First-principles data

- Hg3SI (Pm-3m): PET-OMAD-S (machine-learned potential) ΔH_f 0.03 eV per atom
- TiPtSi2 (#26): PET-OMat-S (machine-learned potential) ΔH_f -0.58 eV per atom
- TaNb3N4Br4 (#156): SevenNet-l3i5 (machine-learned potential) (remark: doubtful: it includes the strain energy of another functional's geometry) ΔH_f -0.52 eV per atom
- WMn (#35): r²SCAN (remark: doubtful: it includes the strain energy of another functional's geometry) ΔH_f 0.27 eV per atom
- BiRuO3 (#161): r²SCAN (remark: doubtful: it includes the strain energy of another functional's geometry) ΔH_f -1.03 eV per atom
- wurtzite AlN (#186): PBEsol (remark: doubtful: it includes the strain energy of another functional's geometry) ΔH_f -1.52 eV per atom; vs experiment: formation enthalpy = -318 kJ/mol, or -1.65 eV/atom (298 K, Kubaschewski thermochemical tables)
- InB3N2P2 (#8): r²SCAN ΔH_f -0.07 eV per atom
- SnGeO4 (P21/c): LDA (remark: doubtful: it includes the strain energy of another functional's geometry) ΔH_f -1.95 eV per atom
- Fe2TeSe3 (Pm): rSCAN (remark: doubtful: it includes the strain energy of another functional's geometry) ΔH_f -0.23 eV per atom
- CaY2TeSe3 (#6): PBEsol ΔH_f -1.81 eV per atom
- NaLiMn2S4 (Pmm2): PBEsol (remark: not the ground state) ΔH_f -0.84 eV per atom
- InAl4P2As3 (R3m): PBE (remark: doubtful: it includes the strain energy of another functional's geometry) ΔH_f -0.47 eV per atom
- Si2CGe (#160): r²SCAN (remark: doubtful: it includes the strain energy of another functional's geometry) ΔH_f 0.31 eV per atom
- Ga5AlN6 (#157): PBEsol+D3(BJ) (remark: doubtful: it includes the strain energy of another functional's geometry) ΔH_f -0.74 eV per atom
- NbP (#109): PBEsol ΔH_f -1.10 eV per atom
- Bi2InSbTe6 (#8): PBE+D3(BJ) ΔH_f -0.20 eV per atom
- RbKCu6S4 (#8): PBEsol ΔH_f -0.50 eV per atom
- Ba2ZrTiO6 (#123): PBE ΔH_f -3.18 eV per atom
- ilmenite LiNbO3: vdW-DF2 (remark: doubtful: it includes the strain energy of another functional's geometry) ΔH_f -2.86 eV per atom; vs experiment: LiNbO3 (R3c): formation enthalpy = -1338 kJ/mol
- CaSn3Ta4O14 (#166): SCAN (remark: doubtful: it includes the strain energy of another functional's geometry) ΔH_f -2.62 eV per atom
- NaNbO3 (R3c): rSCAN (remark: doubtful: it includes the strain energy of another functional's geometry) ΔH_f -2.80 eV per atom; vs experiment: NaNbO3 (Pbcm): formation enthalpy = -2.7277 eV/atom (298 K)
- Fe2As (#129): PBE (remark: doubtful: it includes the strain energy of another functional's geometry) ΔH_f -0.03 eV per atom
- CdInAlO4 (#160): PBE+D3 (remark: doubtful: it includes the strain energy of another functional's geometry) ΔH_f -1.91 eV per atom
- HfTaSSe3 (#8), atomically thin sheet, 1 layer: PBE+D3(BJ) ΔH_f -1.01 eV per atom
- FeGeNi4O8 (#216): PBEsol (remark: not the ground state; doubtful: it includes the strain energy of another functional's geometry) ΔH_f -1.10 eV per atom
- Al2Ga4Se3S3 (Cm): PBE+D3(BJ) ΔH_f -0.70 eV per atom
- zinc-blende CdS: r²SCAN (remark: doubtful: it includes the strain energy of another functional's geometry) ΔH_f -0.79 eV per atom; vs experiment: formation enthalpy = -147.6 kJ/mol (powder, 298 K, oxide melt drop solution calorimetry)
- Ga8Te3Se3S2 (Pm): r²SCAN+D3(BJ) ΔH_f -0.58 eV per atom
- Al2In2Sb3N (#35): PBEsol ΔH_f -0.06 eV per atom
- HfZr2NbTi4Si8 (#25): PBE ΔH_f -0.48 eV per atom
- C5Si3 (#156): PBE ΔH_f 0.22 eV per atom
- SiGe2N4 (Fd-3m): PBEsol ΔH_f -0.38 eV per atom